Calculated properties

When Sc2Cu2Al in Immm is calculated with DFT-PBEsol, the Debye temperature from elastic constants is 335.6 K. When SrNiGa6 in P4/mmm is calculated with HSEsol, the N(E) within ~0.2 eV of E_F is 0.219 states/eV per atom. When Pt4Cu3Al in I4/mmm is calculated with EAM (force field) (remark: doubtful: it relaxed to a cell whose proportions differ from the given one's by over 8%; without LO-TO splitting), the maximum zone-center phonon frequency (no LO-TO splitting) is 294 1/cm. When Fe3CoPtNi7 in Pmmm (+0.5% biaxial strain in the (001) plane) is calculated with DFT-HSE06, the mean atomic volume is 11.8 Å³ per atom. When PtRhNiAl3 in P4mm is calculated with DFT-r2SCAN, the N(E) within ~0.4 eV of E_F is 0.379 states/eV per atom and the energy difference ΔE with respect to the I4/mmm ordered configuration is 7.690 meV/atom. When Ca2Ir2Al in Immm (-0.75% uniaxial strain along [001]) is calculated with vdW-DF-C09, the calculated band gap is 0.00 eV. We ran PET-OMat-S (machine-learned potential) on Ti3VCrN5 in R3m ((0001) plane strained biaxially by +2%, remaining dimensions unchanged) and found that its strain energy is 13.54 meV/atom and its half-trace of the in-plane stress tensor (compression negative) is 11.27 GPa. When V3Al in Cmcm is calculated with DFT-r2SCAN, the mean atomic volume is 13.7 Å³ per atom. We ran DFT-PBEsol on Pb5SnZnSe7 in R3m (uniaxial [0001] strain of -1%) and found that its strain energy is 0.393 meV/atom and its uniaxial stress (tension positive) is -0.451 GPa. When NiAg in Pmma is calculated with DFT-PBEsol, the net spin moment is 0.13 μ_B/atom. When MgScAu in P-62m is calculated with PET-OMat-S (machine-learned potential) (remark: doubtful: it relaxed to a cell whose proportions differ from the given one's by over 8%), the formation energy per atom is -0.62 eV/atom. When PdAgCuS4 in Imma (pressure: 6 GPa) is calculated with DFT-r2SCAN, the longest Ag–neighbour distance in the first coordination sphere is 2.433 Å and the volumetric change is -6.322 %. We ran r²SCAN-L on Co3Au7 in C2/m and found that its net spin moment is 0.56 μ_B/atom. When CHF3 in P63 (pressure: 8 GPa) is calculated with rVV10, the mean atomic volume is 8.6 Å³ per atom. When Ti5Ga2C3 in R-3m is calculated with DFT-PBEsol, the mean atomic volume is 12.7 Å³ per atom. We ran DFT-PBEsol on La2MnAlO6 in P4/mmm (remark: doubtful) and found that its formation energy per atom is -3.00 eV/atom. When BaO in P63mc is calculated with DFT-HSE06, the calculated band gap is 3.65 eV. Measurements on BaO (rocksalt, Fm-3m) find a band gap of 4.0 eV. We ran DFT-PBEsol on NiPdSi in P4/nmm and found that its mean atomic volume is 12.4 Å³ per atom. When CsPtF6 in R-3m is calculated with WC, the formation energy per atom is -1.95 eV/atom. We ran DFT-r2SCAN on ScBi3Ru2O9 in C2/m and found that its net spin moment is 0.15 μ_B/atom. We ran DFT-r2SCAN on Zr3Co2Cu in P4/mmm (-0.5% equibiaxial strain in (001)) and found that its calculated band gap is 0.00 eV. When Ba2FeNbO6 in Fm-3m is calculated with DFT-HSE06 (remark: not the ground state), the calculated band gap is 2.67 eV. We ran HSE06@PBE on InGaN2 in R3m and found that its calculated minimum direct band gap is 1.152 eV. As measured, In0.5Ga0.5N (alloy, wurtzite, P63mc) has a band gap of 1.75 eV (film, 295 K, optical absorption). We ran DFT-r2SCAN on Cd3ZnSSe3 in P3m1 (uniaxial [1-100] strain of +0.75%) and found that its calculated minimum direct band gap is 1.041 eV. When Ca2IrO4 in I4/mmm is calculated with DFT-PBEsol, the lowest optical-branch frequency at the BZ center (negative for an imaginary mode) is -104.1 1/cm. When Sb3Te3O in P63/m (on the lattice of Sb3Se3O) is calculated with MS2 (remark: doubtful), the N(E) within ~0.4 eV of E_F is 0.366 states/eV per atom. We ran DFT-PBEsol on TiTaNbN3 in P3m1 (at 9 GPa) and found that its N(E) within ~0.2 eV of E_F is 0.416 states/eV per atom. When AgCu3Bi3 in I4mm is calculated with DFT-r2SCAN, the formation energy per atom is 0.25 eV/atom. When GeZrTi2O8 in P422 (on the lattice of HfZrTi2O8) is calculated with DFT-r2SCAN, the average nearest-neighbor distance ⟨d_NN⟩ is 1.939 Å and the mean distance between the germanium site and the 8 closest atoms is 2.139 Å. We ran MS-B86bl on ZrMnPt2 in Pmmm (remark: not the ground state) and found that its N(E) within ~0.4 eV of E_F is 0.742 states/eV per atom and its maximum atom-resolved spin moment is 3.066 μB. When NbCoNiAl in P-43m is calculated with DFT-PBEsol (remark: doubtful), the net spin moment is 0.28 μ_B/atom. We ran rev-vdW-DF2 on Sn8SiC7 in P3m1 (pressure: 2 GPa) and found that its mean atomic volume is 17.2 Å³ per atom.